{"formula": "TiRh₂In", "sg": "Fm3̄m", "xc": "DFT-r2SCAN", "remark": "without LO-TO splitting", "highest Γ-point phonon frequency [cm⁻¹]": 206}
{"formula": "In4AlP3Sb2", "sg": "Imm2", "xc": "DFT-PBEsol", "remark": "without LO-TO splitting", "highest Γ-point phonon frequency [cm⁻¹]": 356}
{"formula": "Si₄GeC₃", "sg": "P4̄3m", "xc": "DFT-PBEsol", "remark": "without LO-TO splitting", "highest Γ-point phonon frequency [cm⁻¹]": 650}
{"formula": "ZrSn3S8", "sg": "R-3m", "xc": "PET-MAD-S 1.6 (machine-learned potential)", "remark": "without LO-TO splitting", "highest Γ-point phonon frequency [cm⁻¹]": 332}
{"formula": "Sc₂SSe₂", "sg": "Immm", "xc": "PET-OMAD-S (machine-learned potential)", "remark": "without LO-TO splitting", "highest Γ-point phonon frequency [cm⁻¹]": 292}
{"formula": "SnPtTe4", "sg": "P2/m", "xc": "PET-OMAD-S (machine-learned potential)", "remark": "without LO-TO splitting", "highest Γ-point phonon frequency [cm⁻¹]": 177}
{"formula": "Cu₂CdTiS₂Te₂", "sg": "Fmm2", "case": "external pressure of 2 GPa", "xc": "DFT-r2SCAN", "remark": "without LO-TO splitting", "highest Γ-point phonon frequency [cm⁻¹]": 405}
{"formula": "V₅Ga", "sg": "Cmmm", "xc": "DFT-HSE06", "remark": "without LO-TO splitting", "highest Γ-point phonon frequency [cm⁻¹]": 320}
{"formula": "AlN", "sg": "R3m", "case": "uniaxial [0001] strain of -1.6%", "xc": "DFT-r2SCAN", "remark": "without LO-TO splitting", "highest Γ-point phonon frequency [cm⁻¹]": 891, "lab value": "AlN (F-43m): highest zone-centre phonon 646 cm⁻¹ (film, infrared spectroscopic ellipsometry)"}
{"formula": "Sn2Pb3Si3", "sg": "Cmm2", "xc": "PET-MAD-S 1.6 (machine-learned potential)", "remark": "without LO-TO splitting", "highest Γ-point phonon frequency [cm⁻¹]": 394}
{"formula": "RbBrF", "sg": "I4/mmm", "xc": "DFT-PBEsol", "remark": "without LO-TO splitting", "highest Γ-point phonon frequency [cm⁻¹]": 297}
{"formula": "TiSeTe", "sg": "P3̄m1", "xc": "rVV10", "remark": "without LO-TO splitting", "highest Γ-point phonon frequency [cm⁻¹]": 285}
{"formula": "MgIr2Sn2", "sg": "P-3m1", "case": "+1.5% biaxial strain in the (11-20) plane, other dimensions held", "xc": "PET-OMat-S (machine-learned potential)", "remark": "without LO-TO splitting", "highest Γ-point phonon frequency [cm⁻¹]": 273}
{"formula": "Si₅Ge", "sg": "P3m1", "xc": "DFT-PBEsol", "remark": "without LO-TO splitting", "highest Γ-point phonon frequency [cm⁻¹]": 497}
{"formula": "Sn₂Si₃C₄Ge", "sg": "P3m1", "xc": "DFT-HSE06", "remark": "without LO-TO splitting", "highest Γ-point phonon frequency [cm⁻¹]": 835}
{"formula": "CuC₂N₃", "sg": "Cmcm", "case": "+1% biaxial strain parallel to (010)", "xc": "r2SCAN+D3(BJ)", "remark": "without LO-TO splitting", "highest Γ-point phonon frequency [cm⁻¹]": 2405, "lab value": "unstrained CuC2N3 (Cmcm): highest zone-centre phonon 2294 cm⁻¹ (powder, Raman and infrared spectroscopy)"}